Computed values

Compound	Space group	System	Functional	Remark	Result	measured
Sn3Ge3N8	R-3m, no. 166	-	DFT-PBEsol	-	volume 11.6 Å^3/atom	-
SiIn	Fm-3m	-	r²SCAN+D3(BJ)	doubtful: it includes the strain energy of another functional's geometry	formation enthalpy 0.43 eV per atom	-
rock salt indium monotelluride	-	-	DFT-PBEsol	-	DOS within ~0.2 eV of E_F 0.451 states/eV per atom; average v_F 10.27 10⁵ m/s	-
NbTi3O8	P2/m	+4.5% shear strain between [010] and [001]	DFT-PBE	-	energy relative to the unstrained structure 6.953 meV per atom; stress in shear 4.492 GPa	-
fluorite-type titanium dihydride	-	9 GPa	PET-OMat-S (machine-learned potential)	without LO-TO splitting	highest phonon wavenumber at q = 0 (without LO–TO splitting) 1358 cm⁻¹	-
NaBaTiBiO6	F-43m, no. 216	-	MACE-MPA-0 (machine-learned potential)	-	volume 13.9 Å^3/atom	-
intermetallic Fe4Co2PtNi	C2/m, no. 12	-	DFT-PBE	-	DOS within ~0.2 eV of E_F 0.884 states/eV per atom; electron spin polarization in an energy window around E_F -62.09 %; maximum spin magnetic moment on a single atom 2.659 Bohr magnetons	-
orthorhombic Ni4B3	-	-	DFT-PBEsol	-	volume 8.2 Å^3/atom	volume 8.36 Å³/atom (diffraction)